DFT results

crystal & space group & system & theory & remark & result & experimental value \\
\hline
trigonal Li2BaMg(PO4)2 & P-3 & temperature: 300, mass of: Li, mass: 1.0 & Boltzmann equation in the hybrid HSE06, with Li's mass set to 1 & - & off-diagonal share of the phonon thermal conductivity at 300 K in an HSE06 BTE calculation with the mass of one atomic species changed 10.98 %; HSE06-BTE ratio of four-phonon to total scattering for heat-conducting modes at T = 300 K, with the mass of one atomic species altered 9.7 %; MFP above which phonons carry half of the heat at 300 K (HSE06 Boltzmann transport, mass of one element altered) 22.0 nm; a-axis lattice thermal conductivity at 300 K (BTE, HSE06, atomic mass of one element modified) 3.43 W m-1 K-1; κL along b at 300 K (BTE, HSE06, one element's mass modified) 3.43 W m-1 K-1; HSE06 phonon thermal conductivity in the c direction at 300 K from the Boltzmann transport equation with the mass of one atomic species changed 2.39 W m-1 K-1 & - \\
orthorhombic BaMg5Au3 & Cmcm & (041) facet & r²SCAN & - & work function φ 3.44 eV & - \\
tetragonal CdMnGa4Se8 & P-4 & - & r²SCAN+rVV10 & without scattering by spins & a-axis lattice thermal conductivity at 300 K (r2SCAN, phonon BTE) 4.42 W m-1 K-1; b-axis lattice thermal conductivity at 300 K from the Boltzmann transport equation with r2SCAN 4.42 W m-1 K-1; lattice thermal conductivity κL in the c direction at 300 K from the phonon BTE with the r2SCAN functional 5.52 W m-1 K-1; Tr(κL)/3 of the isotopically pure material at 300 K (BTE, r2SCAN functional) 4.88 W m-1 K-1; lattice thermal conductivity along the most conductive direction at 300 K (BTE, r2SCAN) 5.52 W m-1 K-1 & - \\
triclinic CdBiAs & P1 & - & r²SCAN+rVV10 & - & formation enthalpy 0.06 eV atom⁻¹ & - \\
Mo5Mn & P4/mmm & (116) surface & r²SCAN & - & surface energy 2.92 J m-2 & - \\
triclinic Ga2V4O11 & P-1 & - & r²SCAN+U & - & formation enthalpy -2.35 eV atom⁻¹ & - \\
rhombohedral AlVO3 & R-3 & - & r²SCAN+U with independent particles and r²SCAN+U's gap & - & electronic contribution to the relative permittivity at the independent-particle level 4.69; linear absorption coefficient at a wavelength of 589 nm 6.10 per μm; theoretical maximum solar cell efficiency for a film 50 nm thick 8.2 % & - \\
tetragonal lead bismuth oxybromide & I4mm & - & HSE06, with r²SCAN's spin-orbit correction & - & calculated photodiode Eg 2.39 eV & - \\
Y3U2Ru4 & C2/m & (001) surface & r²SCAN & - & surface energy 1.37 J m-2 & - \\
Pr2Ga2I & P63/mmc & - & rev-vdW-DF2 & - & average volume per atom 26.9 Å³ per atom & - \\
chalcopyrite MgSiAs2 & I-42d & - & r²SCANh & - & calculated E_gap 1.95 eV & optical gap 1.83 eV (at an unstated temperature) \\
trigonal Ra5Nb4O15 & P-3m1 & - & Boltzmann equation in r²SCAN & - & fraction of the phonon thermal conductivity carried by interband tunneling at 300 K (r2SCAN BTE) 37.01 %; ratio of maximum to minimum directional lattice thermal conductivity at 300 K from the Boltzmann transport equation with the r2SCAN functional 1.38; minimum over directions of the r2SCAN lattice thermal conductivity (LTC) at 300 K 1.19 W m-1 K-1; average phonon linewidth-to-frequency ratio at 300 K from the Boltzmann transport equation with r2SCAN 5.90 %; average lattice thermal conductivity at 300 K from the Boltzmann transport equation with r2SCAN 1.49 W m-1 K-1 & - \\
tetragonal NiBe2 & I4/mmm & - & r²SCAN & - & bulk elastic modulus 168 GPa & - \\
monoclinic PtSeO4 & C2/c & - & r²SCAN & - & average volume per atom 16.2 Å³ per atom & - \\
Li5NbO5 & C2/m & - & HSE06 & - & κph at 300 K along the most thermally conductive direction, from the BTE at the HSE06 level 5.30 W m-1 K-1 & - \\
monoclinic TmY15O24 & C2 & - & r²SCAN & - & formation enthalpy -3.88 eV atom⁻¹ & - \\